Sr2ZnN2 (I4/mmm, No. 139), biaxially strained by +2% in the (100) plane, cell otherwise fixed
functional: DFT-PBEsol
average nearest-neighbor distance ⟨dNN⟩: 2.134 Å
shortest Zn–neighbor distance in the first coordination shell: 1.841 Å
d_max from Zn to its first coordination shell: 1.841 Å

Re2S3Te (P3m1), on the lattice of W2S3Te
functional: PBE+D3(BJ)
average nearest-neighbor distance ⟨dNN⟩: 2.448 Å
mean distance d_avg of the 6 nearest atoms from the Re site: 2.485 Å

ordered Sn0.5Si0.5O2 (P2, No. 3), biaxially strained by +1.6% in the (100) plane, cell otherwise fixed
functional: DFT-PBEsol
average nearest-neighbor distance ⟨dNN⟩: 1.726 Å
shortest Si–neighbor distance in the first coordination shell: 1.637 Å
d_max from Si to its first coordination shell: 1.662 Å

KLaPdO3 (C2/m, No. 12), biaxially strained by +1.6% in the (010) plane, cell otherwise fixed
functional: DFT-PBE
average nearest-neighbor distance ⟨dNN⟩: 2.243 Å
shortest Pd–neighbor distance in the first coordination shell: 2.022 Å
d_max from Pd to its first coordination shell: 2.109 Å

Sb2SeTe2, ultrathin sheet, uniaxial strain εxx = -0.75%, x ∥ shortest lattice vector
functional: DFT-r2SCAN
average nearest-neighbor distance ⟨dNN⟩: 2.950 Å
out-of-plane distance between the outermost atoms: 7.265 Å
shortest Sb–neighbor distance in the first coordination shell: 2.813 Å
d_max from Sb to its first coordination shell: 3.168 Å
in-plane strain perpendicular to the loading direction: 0.225 %

GaFeO3 (R-3), -4.5% uniaxial strain along [1-100], other dimensions held
functional: DFT-PBEsol
average nearest-neighbor distance ⟨dNN⟩: 1.898 Å
shortest Ga–neighbor distance in the first coordination shell: 1.896 Å
d_max from Ga to its first coordination shell: 2.059 Å

Li3Au (Fm-3m, No. 225)
functional: DFT-PBEsol
remark: doubtful
average nearest-neighbor distance ⟨dNN⟩: 2.689 Å
a-axis lattice constant: 6.211 Å
mean distance d_avg of the 8 nearest atoms from the Au site: 2.689 Å
experiment: a = 6.302 Å (diffraction)

HfSnS2Se2, sheet, +2% uniaxial strain in its plane, at right angles to a shortest lattice vector, other dimensions held
functional: DFT-r2SCAN
average nearest-neighbor distance ⟨dNN⟩: 2.578 Å
out-of-plane distance between the outermost atoms: 2.994 Å
shortest S–neighbor distance in the first coordination shell: 2.496 Å
d_max from S to its first coordination shell: 2.824 Å

FeCoNi (P3m1, No. 156), +2.4% shear, axes [0001] and [1-100]
functional: DFT-PBE
average nearest-neighbor distance ⟨dNN⟩: 2.498 Å
shortest Ni–neighbor distance in the first coordination shell: 2.498 Å
d_max from Ni to its first coordination shell: 2.528 Å

Al6N5P (P3m1), on the lattice of Ga6N5P
functional: DFT-r2SCAN
average nearest-neighbor distance ⟨dNN⟩: 1.973 Å
average first-shell bond length around the Al site: 1.975 Å

GeTaVS6, sheet, +6% uniaxial strain in its plane, at right angles to a shortest lattice vector
functional: DFT (LDA)
average nearest-neighbor distance ⟨dNN⟩: 2.360 Å
out-of-plane distance between the outermost atoms: 2.780 Å
shortest Ge–neighbor distance in the first coordination shell: 2.388 Å
d_max from Ge to its first coordination shell: 2.512 Å
in-plane strain perpendicular to the loading direction: -1.291 %

MnPtAgGe (F-43m, No. 216), same cell size and shape as MnCoAgGe
functional: DFT-PBEsol
average nearest-neighbor distance ⟨dNN⟩: 2.597 Å
mean distance d_avg of the 8 nearest atoms from the Pt site: 2.597 Å

vanadium disulfide, ultrathin sheet, same cell size and shape as WS2
functional: DFT-PBEsol
average nearest-neighbor distance ⟨dNN⟩: 2.344 Å
out-of-plane distance between the outermost atoms: 2.964 Å
mean distance d_avg of the 6 nearest atoms from the V site: 2.344 Å

ordered Sc0.5In0.5N (C2/m, No. 12), biaxially strained by +2% in the (001) plane, cell otherwise fixed
functional: DFT-PBEsol
average nearest-neighbor distance ⟨dNN⟩: 2.275 Å
shortest In–neighbor distance in the first coordination shell: 2.320 Å
d_max from In to its first coordination shell: 2.374 Å

alpha-quartz germanium dioxide
functional: DFT-PBEsol
remark: doubtful
average nearest-neighbor distance ⟨dNN⟩: 1.752 Å
shortest interatomic distance involving Ge: 1.752 Å

ordered YRe2Si0.5Ge0.5C (Amm2, No. 38), biaxially strained by +2.4% in the (001) plane, cell otherwise fixed
functional: DFT-PBE
average nearest-neighbor distance ⟨dNN⟩: 2.241 Å
shortest Y–neighbor distance in the first coordination shell: 2.800 Å
d_max from Y to its first coordination shell: 3.457 Å